DFT results

We ran r²SCAN on ScMoO4 (space group C2/m) and found that its electronic contribution to the dielectric constant from r2SCAN is 6.47.
When zircon-type BNbO4 is calculated with r²SCAN, the Fröhlich coupling constant for electrons is 3.54, the Fröhlich polaron coupling constant αh of valence-band holes is 2.08, the Fröhlich polaron binding energy for holes is 209.7 meV, the m_pol* (large hole polaron) is 2.983 m_0, the clamped-ion dielectric constant ε∞ for polaron modeling is 5.46 and the static relative permittivity εs entering the polaron model is 16.8.
We ran r2SCAN+rVV10 on BaMg2In2 (space group I4/mmm) and found that its elongation of the Wulff shape is 1, its equilibrium morphology flatness is 1.06, its Wulff area fraction of the main facet family is 44 %, its area-weighted mean surface energy from the Wulff construction is 0.82 J/m², its ΔEf (5 nm particle) is -0.228 eV atom⁻¹ and its sphericity of the Wulff shape is 0.96.
We ran r2SCAN+U+rVV10 on the (105) surface plane of Ag2MgO4 (space group I41/amd) (remark: may be polar) and found that its surface energy is 0.99 J/m².
When Ag3AsS4 (space group P-43m) is calculated with r²SCAN, the volume per atom is 22.8 Å^3/atom. In experiments on Ag3AsS4 (Pmn21), the volume is 22.33 Å³/atom (diffraction).
When Cd2Pt3 (space group P4/m) is calculated with r²SCAN, the rigidity modulus is 52 GPa and the elastic modulus is 143 GPa.
When GdNi2P2 (space group I4/mmm) is calculated with r²SCAN, the D_calc is 7.91 g/cm³, the energy relative to the most stable decomposition products is -15 meV per atom, the cohesive energy is 5.09 eV atom⁻¹ and the N(EF) is 0.31 per eV per atom.
We ran r2SCAN+rVV10 on the (001) surface plane of GdO3Sc (space group Pnma) and found that its surface energy is 1.73 J/m².